Simulation summary

DD-r2SCANH predicts that Cs2LiLuCl6 (space group Fm-3m, #225) has a computed minimum direct band gap of 8.544 eV. hybrid DFT (HSE06) gives AlB3N4 (space group P-4m2, #115) (at 12 GPa) a computed minimum direct band gap of 4.935 eV. mTASK gives double perovskite LiLa2NbO6 (+0.5% biaxial strain in the (001) plane) a computed minimum direct band gap of 4.729 eV. B3LYP predicts that CaMgSe2 (space group P4/mmm) (-0.5% biaxial strain in the (100) plane) has a computed minimum direct band gap of 2.692 eV. WC gives CaZn2As2 (space group P-3m1) a computed minimum direct band gap of 0.420 eV. DFT-LDA predicts that SnZnS2 (space group R3m, #160) (+1.5% biaxial strain in the (0001) plane, other dimensions held) has a computed minimum direct band gap of 0.882 eV. hybrid DFT (HSE06) gives hexagonal gallium(III) sulfide (-1% biaxial strain in the (11-20) plane) a computed minimum direct band gap of 3.005 eV. Measurements on unstrained Ga2S3 (α, monoclinic, Cc) find an optical gap of 3.44 eV. DD-RSH-CAM gives Cs2MgC2O6 (space group R-3m, #166) a computed minimum direct band gap of 8.251 eV. DD-r2SCANH gives CuAu-ordered Ga0.5Al0.5N (+1.12% shear strain between [100] and [001]) a computed minimum direct band gap of 4.772 eV. DFT (r2SCAN) predicts that Rb2TaNbO6 (space group R3m, #160) (on the lattice of K2TaNbO6) has a computed minimum direct band gap of 2.513 eV. DFT (r2SCAN) predicts that SrLiBi (space group P-6m2, #187) has a computed minimum direct band gap of 0.920 eV. DFT (r2SCAN) predicts that Sr4AlGa3O10 (space group Fmm2, #42) (on the lattice of Ca4AlGa3O10) has a computed minimum direct band gap of 3.436 eV. hybrid DFT (HSE06) predicts that B2NAs (space group P-4m2, #115) (at 7.5 GPa) has a computed minimum direct band gap of 0.849 eV. r2SCAN+rVV10 gives PtTeF2 (space group P21/m, #11) a computed minimum direct band gap of 1.692 eV. M08-HX predicts that InAl4P4Sb (space group R3m) (-1.5% uniaxial strain along [11-20]) has a computed minimum direct band gap of 3.650 eV. hybrid DFT (HSE06) gives ordered Bi2Se0.5Te2.5 (space group R-3m, #166) (+0.8% uniaxial strain along [1-100]) a computed minimum direct band gap of 0.666 eV. GW (G₀W₀@HSE06) predicts that LaPtAsO6 (space group P312, #149) has a computed minimum direct band gap of 5.160 eV. RS-DDH predicts that B4 magnesium selenide has a computed minimum direct band gap of 4.244 eV. When MgSe (zinc blende, F-43m) is measured, the band gap is 4.05 eV (300 K). TPSSh predicts that Ga2SiTe (space group I-42d, #122) (-2% uniaxial strain along [001]) has a computed minimum direct band gap of 1.422 eV. LAK gives Cs3Au2Br (space group Immm, #71) (at 1 GPa) a computed minimum direct band gap of 2.944 eV. DD-RSH-CAM gives SrZnO2 (space group Pnma) a computed minimum direct band gap of 5.411 eV. As measured, SrZnO2 (Pnma) has a band gap of 3.95 eV (nanostructure, optical absorption edge). DFT (PBEsol) predicts that La2YAlO6 (space group R-3, #148) has a computed minimum direct band gap of 4.268 eV. r2SCAN+D3(BJ) gives KB2BiO6 (space group R-3) a computed minimum direct band gap of 2.738 eV. evGW0@r2SCAN gives Cs4Sr4AsPBi2 (space group I4mm, #107) a computed minimum direct band gap of 1.904 eV.